DFT results

At the revPBE level, tetragonal TlNaCl2 (thallium sodium chloride) (#123) shows a calculated E_gap of 3.06 eV. At the SevenNet-l3i5 (machine-learned potential) level, trigonal ordered Mg2Sn0.5Si0.5O4 (#156) shows a lowest optical phonon frequency at Γ (imaginary shown as negative) of 90.58 cm-1. At the PET-OMat-S (machine-learned potential) level, PtCoFe6 (R-3m) shows a lowest optical phonon frequency at Γ (imaginary shown as negative) of 113.5 cm-1. At the GFN1-xTB (tight binding) level, titanium dioxide-B shows a mean atomic volume of 10.6 A^3/atom. Measurements on TiO2 (P42/mnm) find a volume of 10.38 Å³/atom (diffraction). At the DFT-PBEsol level, orthorhombic Cu2CoPtAl4 intermetallic (#65) ((100) biaxial strain, ε = +2%) shows a mean atomic volume of 13.0 A^3/atom. According to DFT-PBE, SbAl (I41/amd) has a ρ_calc of 5.297 g/cm3, an average nearest-neighbour interatomic distance of 2.890 angstrom, a cell parameter a of 4.086 angstrom, a lattice constant c of 11.17 angstrom and a ⟨d⟩ from the Sb site to its 12 NNs of 3.270 angstrom. As measured, SbAl (cubic, F-43m) has a density of 4.26 g/cm³ (298 K). At the MACE-MPA-0 (machine-learned potential) level, GeSi6C (Pm) shows a ΔHf of 0.19 eV/atom. At the MACE-MPA-0 (machine-learned potential) level, monoclinic ordered Ta1.5Nb0.5C (#11) shows a Hill-averaged shear modulus GH of 122.2 GPa, a VRH Young's modulus of 320.5 GPa, a maximum zone-centre vibrational frequency of the computational cell of 638.8 cm-1, an energy relative to the P2/m ordering of 0.017 meV per atom, a VRH Poisson's ratio of 0.311 and a longitudinal wave velocity of the polycrystalline aggregate of 5.826 km/s. According to DFT-PBEsol, PtPdNi2Ge4 (Pm) (-3.6% uniaxial strain along [010]) (remark: doubtful) has a strain-induced change in total energy of 5.536 meV per atom. At the DFT-PBE level, KLiZrS3 (Cmcm) shows a ΔHf of -1.50 eV/atom. According to DFT (LDA), IrCo2Si6 (P-3m1) (remark: doubtful: it includes the strain energy of another functional's geometry) has a ΔHf of -0.57 eV/atom. According to DFT (LDA), cubic sodium hydride (#225) (-1.2% [001] uniaxial strain) has a mean atomic volume of 12.9 A^3/atom. Measurements on unstrained NaH (Fm-3m) find a volume of 14.53 Å³/atom (diffraction). According to DFT-PBEsol, AuAg9InBi (Pm) has a density of states within about 0.4 eV of the Fermi energy of 0.278 states/eV per atom. At the MACE-MPA-0 (machine-learned potential) level, PdPtSbBi (P3m1) (+5.4% shear strain between [11-20] and [0001]) shows a strain-induced change in total energy of 5.105 meV per atom and a tangential stress of 1.345 GPa. According to DFT-PBE, ThCr2Si2-type LuIr2Si2 (I4/mmm) has a mean atomic volume of 16.3 A^3/atom. According to WC, SrAlGeH (P3m1) has a calculated E_gap of 0.65 eV.